Calculated properties

[LAK] SnBiAuPd3 (space group P3m1): density of states within about 0.2 eV of the Fermi energy = 0.469 states/eV per atom
[r2SCAN] GeSe, nanosheet (remark: doubtful: it relaxed to a cell whose proportions differ from the given one's by over 8%): ionisation energy = 5.11 eV
[PET-OMAD-S (machine-learned potential)] ordered Ge0.25Si0.75 (space group R3m), at 1.5 GPa (remark: without LO-TO splitting): ω_max(Γ) = 498 cm^-1; vs experiment: Ge0.25Si0.75 (diamond-type random alloy, Fd-3m): highest zone-centre phonon = 502 cm⁻¹ (film, 300 K, Raman scattering)
[LDA] VTaTi2Si4 (space group Pmmm): computed bandgap = 0.00 eV
[r2SCAN] MgH2SeO5 (space group C2/c), on the lattice of MgH2SO5 (remark: without LO-TO splitting): ω_max(Γ) = 3229 cm^-1
[r2SCAN+D3(BJ)-ATM] GeSSe (space group P3m1): atomic volume = 21.5 Å3/atom
[CHGNet 0.3.0 (machine-learned potential)] ordered Hg0.5Zn0.5Se0.25S0.25Te0.5 (space group P3m1), -3% uniaxial strain along [0001]: ΔE vs. the undeformed cell = 2.653 meV per atom, uniaxial tensile stress (negative in compression) = -0.942 GPa
[LDA] 4H-Ag (space group P63/mmc), started as P63/mmc (remark: doubtful: it includes the strain energy of another functional's geometry): energy relative to fcc = 3.36 meV per atom
[PBE] Zr2MnP2 (space group P63/mmc): heat of formation = -1.03 eV per atom
[MACE-MPA-0 (machine-learned potential)] MnGe3S2Se2 (space group Imm2), +3% biaxial strain in the (001) plane: ΔE vs. the undeformed cell = 17.23 meV per atom, ⟨σ_∥⟩ (tension positive) = 4.164 GPa
[PBE+D3(BJ)] ReSn3S4Se4 (space group P3m1), at 4 GPa: density of states within about 0.4 eV of the Fermi energy = 0.381 states/eV per atom
[LDA] cubic TiSrO3, +1.2% uniaxial strain along [111]: computed lowest direct bandgap = 2.083 eV; vs experiment: unstrained TiSrO3 (Pm-3m): smallest direct gap = 3.85 eV (spectroscopic ellipsometry at room temperature)
[MACE-MPA-0 (machine-learned potential)] In6PAs2Sb3 (space group Cm), -1% biaxial strain in the (100) plane: ΔE vs. the undeformed cell = 1.283 meV per atom, ⟨σ_∥⟩ (tension positive) = -0.793 GPa
[rev-vdW-DF2] B2NAs (space group P-6m2): atomic volume = 13.4 Å3/atom
[GFN1-xTB (tight binding)] In3GaPAs3 (space group R3m), +1.5% uniaxial strain along [11-20]: ΔE vs. the undeformed cell = 0.856 meV per atom, uniaxial tensile stress (negative in compression) = 0.715 GPa
[PBEsol] CuAu-ordered In0.5Ga0.5Sb, +1.8% shear strain between [110] and [001]: ΔE vs. the undeformed cell = 0.974 meV per atom, τ = 0.555 GPa
[r2SCAN+rVV10] ordered W0.5Mo0.5O2 (space group P-6m2), +1% uniaxial strain along [1-100]: atomic volume = 11.4 Å3/atom
[r2SCAN] scheelite-type MoCaO4, -1.5% biaxial strain in the (001) plane, other dimensions held: computed bandgap = 3.80 eV; vs experiment: unstrained MoCaO4 (I41/a): band gap = 4.76 eV (single crystal, optical absorption edge)
[r2SCAN] ordered In0.5Al0.5As0.5Sb0.5 (space group R3m), on the lattice of InAlPSb (remark: doubtful: so small a gap may close between the k-points): computed bandgap = 0.02 eV
[PBE] RhW (space group Pm-3m) (remark: doubtful: the cell is unstable against strain in DFT): C11 = 24.71 GPa, C12 = 394.5 GPa, C44 = 73.13 GPa
[PET-OMat-S (machine-learned potential)] Sr2Pd5Cd5 (space group P-6m2): heat of formation = -0.43 eV per atom
[PET-OMAD-S (machine-learned potential)] cotunnite-type CaH2 (space group Pnma), +4.5% shear strain between [001] and [100]: ΔE vs. the undeformed cell = 2.525 meV per atom, τ = 1.590 GPa
[r2SCAN] AgCs2SbBr6 double perovskite: atomic volume = 35.5 Å3/atom
[PW91] 2H-Si0.5Ge0.5, +2.4% biaxial strain in the (10-10) plane: ΔE vs. the undeformed cell = 13.36 meV per atom, ⟨σ_∥⟩ (tension positive) = 3.918 GPa
[vdW-DF-C09] PbTiO3 (space group P4mm), +3.6% biaxial strain in the (001) plane: computed lowest direct bandgap = 1.560 eV
[HSE06] ordered Sn0.5Ge0.5Se, nanosheet, +1% biaxial strain in its plane (remark: doubtful): electron affinity (EA) = 3.50 eV
[revPBE] BiAuHg2 (space group F-43m): computed bandgap = 0.00 eV
[PBE] TiWSe3Te, nanosheet, +1.5% biaxial strain in its plane (remark: doubtful): work function φ = 5.49 eV
[rigid-ion Morse (force field)] ZrGeSi2O8 (space group C2/m): polycrystalline shear modulus in the Voigt-Reuss-Hill approximation = 134.1 GPa, polycrystalline Young's modulus (Hill) = 349.0 GPa, ν (Hill average) = 0.301, aggregate compressional wave velocity V_P = 9.709 km s⁻¹, v_t (polycrystal) = 5.182 km s⁻¹, Debye temperature Θ_D from the average sound velocity = 809.8 K
[LDA] Cd2AsBr (space group R3m), at 2 GPa: computed bandgap = 0.00 eV
[PET-OMat-S+D3(BJ) (machine-learned potential)] BSb, nanosheet: lowest Γ-point phonon frequency excluding acoustic modes (imaginary reported as negative) = 121.6 cm^-1
[r2SCAN] ordered Sn0.25Ge0.75 (space group P3m1), +1% biaxial strain in the (11-20) plane: length of lattice vector a = 4.188 angstrom, unit cell dimension c = 6.951 angstrom, density = 5.334 g cm⁻³, nearest-neighbor distance averaged over all atoms = 2.528 angstrom, shortest Ge–X distance (X in the first shell) = 2.489 angstrom, longest center-to-vertex distance in the Ge coordination polyhedron = 2.683 angstrom